Computed values

At the r²SCAN+U level, Cr2TiO5 in Cmcm shows a ratio of bulk to shear moduli (K/G) of 2.03, a compressional wave velocity of 8.52 km/s, a sound velocity vT (shear mode) of 4.65 km/s, a Debye velocity of 5.18 km/s, a Debye temperature of 693 K and a minimal lattice thermal conductivity (k_min) of 2.0 W/m·K.
According to r2SCAN meta-GGA, α-rubidium azide in I4/mcm has a ratio of bulk to shear moduli (K/G) of 2.03, a compressional wave velocity of 3.51 km/s, a sound velocity vT (shear mode) of 1.92 km/s, a Debye velocity of 2.14 km/s, a Debye temperature of 240 K and a minimal lattice thermal conductivity (k_min) of 0.58 W/m·K.
According to r2SCAN meta-GGA, Ag2CaBa2 in P4/mbm (remark: metallic, and in good metals electrons carry most of the heat) has a ratio of bulk to shear moduli (K/G) of 2.13, a compressional wave velocity of 2.77 km/s, a sound velocity vT (shear mode) of 1.49 km/s, a Debye velocity of 1.66 km/s, a Debye temperature of 149 K and a minimal lattice thermal conductivity (k_min) of 0.29 W/m·K.
At the r²SCAN+rVV10 level, BiHgAs in P3m1 (remark: metallic, and in good metals electrons carry most of the heat) shows a ratio of bulk to shear moduli (K/G) of 2.11, a compressional wave velocity of 2.22 km/s, a sound velocity vT (shear mode) of 1.20 km/s, a Debye velocity of 1.34 km/s, a Debye temperature of 132 K and a minimal lattice thermal conductivity (k_min) of 0.28 W/m·K.
According to r²SCAN+rVV10, CH8BLiN2O in C2/c has a ratio of bulk to shear moduli (K/G) of 1.99, a compressional wave velocity of 4.61 km/s, a sound velocity vT (shear mode) of 2.53 km/s, a Debye velocity of 2.82 km/s, a Debye temperature of 411 K and a minimal lattice thermal conductivity (k_min) of 1.3 W/m·K.
According to r2SCAN meta-GGA, LT-TiTbGe (remark: metallic, and in good metals electrons carry most of the heat) has a ratio of bulk to shear moduli (K/G) of 1.58, a compressional wave velocity of 4.81 km/s, a sound velocity vT (shear mode) of 2.82 km/s, a Debye velocity of 3.12 km/s, a Debye temperature of 336 K and a minimal lattice thermal conductivity (k_min) of 0.76 W/m·K.
At the r²SCAN+rVV10 level, MoWTe3Se in P-6m2 shows a ratio of bulk to shear moduli (K/G) of 1.32, a compressional wave velocity of 3.19 km/s, a sound velocity vT (shear mode) of 1.96 km/s, a Debye velocity of 2.16 km/s, a Debye temperature of 222 K and a minimal lattice thermal conductivity (k_min) of 0.47 W/m·K.
At the r2SCAN meta-GGA level, CuIrYGe2 in I-4m2 (remark: metallic, and in good metals electrons carry most of the heat) shows a ratio of bulk to shear moduli (K/G) of 3.36, a compressional wave velocity of 4.43 km/s, a sound velocity vT (shear mode) of 2.04 km/s, a Debye velocity of 2.30 km/s, a Debye temperature of 265 K and a minimal lattice thermal conductivity (k_min) of 0.71 W/m·K.
According to r2SCAN meta-GGA, Ga4PtNiSc2 in Amm2 (remark: metallic, and in good metals electrons carry most of the heat) has a ratio of bulk to shear moduli (K/G) of 1.98, a compressional wave velocity of 5.10 km/s, a sound velocity vT (shear mode) of 2.80 km/s, a Debye velocity of 3.12 km/s, a Debye temperature of 368 K and a minimal lattice thermal conductivity (k_min) of 0.93 W/m·K.
According to r2SCAN meta-GGA, GaIn3Sc4 in P4/mmm (remark: metallic, and in good metals electrons carry most of the heat) has a ratio of bulk to shear moduli (K/G) of 1.82, a compressional wave velocity of 4.72 km/s, a sound velocity vT (shear mode) of 2.66 km/s, a Debye velocity of 2.96 km/s, a Debye temperature of 318 K and a minimal lattice thermal conductivity (k_min) of 0.73 W/m·K.
At the r2SCAN meta-GGA level, Al4FeCa in Pmma (remark: metallic, and in good metals electrons carry most of the heat) shows a ratio of bulk to shear moduli (K/G) of 1.28, a compressional wave velocity of 6.86 km/s, a sound velocity vT (shear mode) of 4.24 km/s, a Debye velocity of 4.68 km/s, a Debye temperature of 534 K and a minimal lattice thermal conductivity (k_min) of 1.3 W/m·K.
According to r²SCAN+rVV10, BiK3P2S8 in P2_12_12_1 has a ratio of bulk to shear moduli (K/G) of 2.04, a compressional wave velocity of 3.30 km/s, a sound velocity vT (shear mode) of 1.80 km/s, a Debye velocity of 2.00 km/s, a Debye temperature of 202 K and a minimal lattice thermal conductivity (k_min) of 0.44 W/m·K.
At the r2SCAN meta-GGA level, Ga6CuRu5 in Immm (remark: metallic, and in good metals electrons carry most of the heat) shows a ratio of bulk to shear moduli (K/G) of 2.22, a compressional wave velocity of 5.71 km/s, a sound velocity vT (shear mode) of 3.03 km/s, a Debye velocity of 3.39 km/s, a Debye temperature of 424 K and a minimal lattice thermal conductivity (k_min) of 1.2 W/m·K.
At the r2SCAN meta-GGA level, AuY4Se2S in P2/m (remark: metallic, and in good metals electrons carry most of the heat) shows a ratio of bulk to shear moduli (K/G) of 1.98, a compressional wave velocity of 4.45 km/s, a sound velocity vT (shear mode) of 2.45 km/s, a Debye velocity of 2.73 km/s, a Debye temperature of 281 K and a minimal lattice thermal conductivity (k_min) of 0.63 W/m·K.
According to r2SCAN meta-GGA, Sn2Mg3Ba in C2/m (remark: metallic, and in good metals electrons carry most of the heat) has a ratio of bulk to shear moduli (K/G) of 1.55, a compressional wave velocity of 4.08 km/s, a sound velocity vT (shear mode) of 2.40 km/s, a Debye velocity of 2.66 km/s, a Debye temperature of 259 K and a minimal lattice thermal conductivity (k_min) of 0.53 W/m·K.
According to r2SCAN meta-GGA, CaLaCuZn in F-43m (remark: metallic, and in good metals electrons carry most of the heat) has a ratio of bulk to shear moduli (K/G) of 1.95, a compressional wave velocity of 3.92 km/s, a sound velocity vT (shear mode) of 2.16 km/s, a Debye velocity of 2.41 km/s, a Debye temperature of 248 K and a minimal lattice thermal conductivity (k_min) of 0.55 W/m·K.
According to r2SCAN meta-GGA, PtNi2Sc5 in I4/mcm (remark: metallic, and in good metals electrons carry most of the heat) has a ratio of bulk to shear moduli (K/G) of 6.93, a compressional wave velocity of 4.33 km/s, a sound velocity vT (shear mode) of 1.50 km/s, a Debye velocity of 1.71 km/s, a Debye temperature of 192 K and a minimal lattice thermal conductivity (k_min) of 0.58 W/m·K.
According to r²SCAN+rVV10, LaSb in P4/mmm (remark: metallic, and in good metals electrons carry most of the heat) has a ratio of bulk to shear moduli (K/G) of 4.22, a compressional wave velocity of 3.38 km/s, a sound velocity vT (shear mode) of 1.44 km/s, a Debye velocity of 1.62 km/s, a Debye temperature of 156 K and a minimal lattice thermal conductivity (k_min) of 0.36 W/m·K. In experiments on LaSb (NaCl type, Fm-3m), the Debye temperature is 190 K (single crystal).
At the r2SCAN meta-GGA level, CoMgP in P4/nmm (remark: metallic, and in good metals electrons carry most of the heat) shows a ratio of bulk to shear moduli (K/G) of 1.57, a compressional wave velocity of 6.86 km/s, a sound velocity vT (shear mode) of 4.03 km/s, a Debye velocity of 4.46 km/s, a Debye temperature of 554 K and a minimal lattice thermal conductivity (k_min) of 1.4 W/m·K.
According to r2SCAN meta-GGA, H-phase Ti2CS (remark: metallic, and in good metals electrons carry most of the heat) has a ratio of bulk to shear moduli (K/G) of 1.34, a compressional wave velocity of 8.99 km/s, a sound velocity vT (shear mode) of 5.50 km/s, a Debye velocity of 6.07 km/s, a Debye temperature of 780 K and a minimal lattice thermal conductivity (k_min) of 2.1 W/m·K. As measured, it has a longitudinal speed of sound of 8180 m/s, or 8.18 km/s (polycrystal), a transverse speed of sound of 5248 m/s (polycrystal) and a Debye temperature of 765 K (hexagonal 211 MAX phase, ceramic, calorimetric, specific heat).
At the r2SCAN meta-GGA level, pseudo-hollandite Cr5RbSe8 shows a ratio of bulk to shear moduli (K/G) of 1.65, a compressional wave velocity of 4.22 km/s, a sound velocity vT (shear mode) of 2.44 km/s, a Debye velocity of 2.71 km/s, a Debye temperature of 288 K and a minimal lattice thermal conductivity (k_min) of 0.64 W/m·K.
At the r2SCAN meta-GGA level, monoclinic bismuth oxide shows a ratio of bulk to shear moduli (K/G) of 1.79, a compressional wave velocity of 3.20 km/s, a sound velocity vT (shear mode) of 1.81 km/s, a Debye velocity of 2.01 km/s, a Debye temperature of 235 K and a minimal lattice thermal conductivity (k_min) of 0.58 W/m·K. Experimentally, it has a Debye temperature of 316 K (α).
According to r2SCAN meta-GGA, Au5Pd in Cmmm (remark: metallic, and in good metals electrons carry most of the heat) has a ratio of bulk to shear moduli (K/G) of 6.30, a compressional wave velocity of 3.29 km/s, a sound velocity vT (shear mode) of 1.19 km/s, a Debye velocity of 1.35 km/s, a Debye temperature of 157 K and a minimal lattice thermal conductivity (k_min) of 0.48 W/m·K.
At the r2SCAN meta-GGA level, RhBaNaH6 in F-43m shows a ratio of bulk to shear moduli (K/G) of 2.23, a compressional wave velocity of 3.82 km/s, a sound velocity vT (shear mode) of 2.02 km/s, a Debye velocity of 2.26 km/s, a Debye temperature of 286 K and a minimal lattice thermal conductivity (k_min) of 0.79 W/m·K.
According to r2SCAN meta-GGA, NbIr4Zn3 in P4/mmm (remark: metallic, and in good metals electrons carry most of the heat) has a ratio of bulk to shear moduli (K/G) of 2.53, a compressional wave velocity of 4.92 km/s, a sound velocity vT (shear mode) of 2.51 km/s, a Debye velocity of 2.81 km/s, a Debye temperature of 346 K and a minimal lattice thermal conductivity (k_min) of 0.94 W/m·K.
According to r²SCAN+rVV10, InPbRbCl6 in P-31c has a ratio of bulk to shear moduli (K/G) of 3.55, a compressional wave velocity of 2.50 km/s, a sound velocity vT (shear mode) of 1.13 km/s, a Debye velocity of 1.27 km/s, a Debye temperature of 119 K and a minimal lattice thermal conductivity (k_min) of 0.26 W/m·K.
At the r2SCAN meta-GGA level, NbLi4KO5 in P-1 shows a ratio of bulk to shear moduli (K/G) of 1.60, a compressional wave velocity of 6.45 km/s, a sound velocity vT (shear mode) of 3.76 km/s, a Debye velocity of 4.17 km/s, a Debye temperature of 561 K and a minimal lattice thermal conductivity (k_min) of 1.6 W/m·K.
At the r2SCAN meta-GGA level, Pd3MnSr2Ge4 in P-4m2 (remark: metallic, and in good metals electrons carry most of the heat) shows a ratio of bulk to shear moduli (K/G) of 2.58, a compressional wave velocity of 4.29 km/s, a sound velocity vT (shear mode) of 2.17 km/s, a Debye velocity of 2.43 km/s, a Debye temperature of 267 K and a minimal lattice thermal conductivity (k_min) of 0.65 W/m·K.
According to r2SCAN meta-GGA, MnVYSi2 in I-4m2 (remark: metallic, and in good metals electrons carry most of the heat) has a ratio of bulk to shear moduli (K/G) of 1.68, a compressional wave velocity of 6.09 km/s, a sound velocity vT (shear mode) of 3.51 km/s, a Debye velocity of 3.90 km/s, a Debye temperature of 453 K and a minimal lattice thermal conductivity (k_min) of 1.1 W/m·K.
According to r2SCAN meta-GGA, BaSiTeO6 in P-31c has a ratio of bulk to shear moduli (K/G) of 2.07, a compressional wave velocity of 6.11 km/s, a sound velocity vT (shear mode) of 3.31 km/s, a Debye velocity of 3.69 km/s, a Debye temperature of 457 K and a minimal lattice thermal conductivity (k_min) of 1.2 W/m·K.
At the r2SCAN meta-GGA level, In2Cu2PtIrTi2 in P-4m2 (remark: metallic, and in good metals electrons carry most of the heat) shows a ratio of bulk to shear moduli (K/G) of 5.16, a compressional wave velocity of 4.38 km/s, a sound velocity vT (shear mode) of 1.72 km/s, a Debye velocity of 1.95 km/s, a Debye temperature of 232 K and a minimal lattice thermal conductivity (k_min) of 0.69 W/m·K.
According to r²SCAN+rVV10, IrTe6Cl3 in R-3c has a ratio of bulk to shear moduli (K/G) of 3.10, a compressional wave velocity of 2.45 km/s, a sound velocity vT (shear mode) of 1.16 km/s, a Debye velocity of 1.31 km/s, a Debye temperature of 126 K and a minimal lattice thermal conductivity (k_min) of 0.28 W/m·K.